Calculated properties

At the PBE+D4 level, zinc-blende CdS (F-43m, cubic) shows a calculated smallest valence-to-conduction band gap at the same k-point of 1.101 eV. Experiment gives it a band gap of 2.4 eV (zincblende, 300 K, direct).

According to PBEsol, TlBiS2 (R-3m, rhombohedral) has a bulk modulus of 48 GPa. Experiment gives it a bulk modulus of 37.6 GPa.

At the PET-MAD-S 1.6 (machine-learned potential) level, RuNbN2 (P-3m1, trigonal) shows a second-order elastic constant C11 of -76.81 GPa, a second-order elastic constant C12 of 476.7 GPa, a second-order elastic constant C13 of 89.62 GPa, a second-order elastic constant C33 of 427.3 GPa and a second-order elastic constant C44 of -29040 GPa.

At the PBEsol level, RhS2 (P42/mnm) shows an average volume per atom of 17.2 Å³/atom. Experiment gives RhS2 (Pa-3) a volume of 14.40 Å³/atom (diffraction).

At the LDA level, Li5Mg3 (Cmmm) (remark: doubtful: the cell and its end members may not have kept one structure) shows a mixing energy relative to Mg and Li in the P63/mmc structure of -53.52 meV per atom.

At the PBEsol level, ZnS (F-43m, cubic) (at the lattice parameters of ZnSe) shows an electron effective mass of 0.14 m_e. Measurements on unstrained ZnS (cubic, F-43m) find an electron mass of 0.34 m_e.

At the r2SCAN level, ordered W0.5Mo0.5N (Imm2, orthorhombic) shows an average volume per atom of 10.1 Å³/atom.

At the SevenNet-l3i5 (machine-learned potential) level, NaAu2Sb (Fm-3m, cubic) (remark: without LO-TO splitting) shows a highest optical phonon frequency at Γ of 172 1/cm.

According to LDA, LiNiBC (P4/nmm, tetragonal) has an electronic DOS in a window of about ±0.2 eV centered on the Fermi energy of 0.589 states/eV per atom.

According to PBEsol, AuPd2In (P-3m1, trigonal) has an intrinsic resistivity at 300 K of 8.7 micro-ohm cm.

At the WC level, antifluorite Na2O (at a pressure of 5 GPa) shows a calculated band-gap energy of 2.29 eV.

According to PBEsol, HfVCSi (P4/mmm) (on the lattice of HfZrCSi) has a calculated band-gap energy of 0.00 eV.

At the LDA level, β1-Ni3Si (remark: doubtful: the average over energy may be far from the value at the Fermi level itself, and can even change the other way) shows an electronic DOS in a window of about ±0.2 eV centered on the Fermi energy of 0.523 states/eV per atom.

At the GW (G0W0@PBE) level, zinc-blende ZnSe ((001) in-plane biaxial strain of +2.25%) shows a calculated smallest valence-to-conduction band gap at the same k-point of 2.174 eV. As measured, unstrained ZnSe (F-43m) has a band gap of 2.6 eV (300 K).

According to PBEsol, LiH (Fm-3m) has a bulk modulus of 38 GPa. Experimentally, it has a bulk modulus of 31.5 GPa (single crystal, 298 K, 7Li isotope, adiabatic).

At the MS2 level, TaMo (Pm-3m) shows a formation energy of -0.19 eV/atom.

At the r2SCAN level, L10 TiAl shows a phonon contribution to the basal-plane electrical resistivity at 300 K of 14.53 micro-ohm cm, a c-axis resistivity due to electron-phonon scattering at 300 K of 26.59 micro-ohm cm, a λep of 0.384 and an electron mean free path at 300 K of 6.106 nm. When TiAl (phase not stated) is measured, the resistivity is 48.5 μΩ cm (fused sample).

According to PET-OMat-S (machine-learned potential), RuO2 (P42/mnm, tetragonal) (-0.5% strain applied along the [110] axis) has an average volume per atom of 10.6 Å³/atom. Experiment gives unstrained RuO2 (P42/mnm) a volume of 10.46 Å³/atom (diffraction).

According to PBEsol, ordered Sc0.75Al0.25N (I4/mmm, tetragonal) ((001) in-plane biaxial strain of -0.5%) (remark: doubtful: the gap is so narrow that the bands may be inverted) has a mh* (harmonic average over directions) of 0.304 m_e.

At the PBEsol level, SiC (P3m1, trigonal) shows a Voigt–Reuss–Hill shear modulus of 167.1 GPa, a Young's modulus (Voigt–Reuss–Hill average) of 394.5 GPa, a second-order elastic constant C11 of 478.9 GPa, a second-order elastic constant C12 of 87.19 GPa and a second-order elastic constant C13 of 54.34 GPa. In the lab, SiC (4-layer polytype, P63mc) shows a Young's modulus of 405 GPa (ceramic, mixed 4H/6H, powder with 3.36 wt% O, 3.15 g/cm3). In the lab, SiC (hexagonal (α), P63mc) shows a shear modulus of 168.3 GPa (293 K).

At the r2SCAN level, rock-salt ScS (Fm-3m, cubic) (at a pressure of 4 GPa) shows an average volume per atom of 17.1 Å³/atom. Experiment gives ScS (Fm-3m) at ambient pressure a volume of 17.23 Å³/atom (diffraction).

According to PET-MAD-S 1.6 (machine-learned potential), K2S (Fm-3m) (at 6 GPa) has an average volume per atom of 27.7 Å³/atom. As measured, K2S (Fm-3m) at ambient pressure has a volume of 33.65 Å³/atom (diffraction).

At the PBEsol level, SrCaCd4P4 (C2/m, monoclinic) shows a formation energy of -0.59 eV/atom.

At the r2SCAN level, Ti2TaNbC4 (P4/mmm, tetragonal) shows a lowest Γ-point phonon frequency excluding acoustic modes (imaginary reported as negative) of 135.7 1/cm.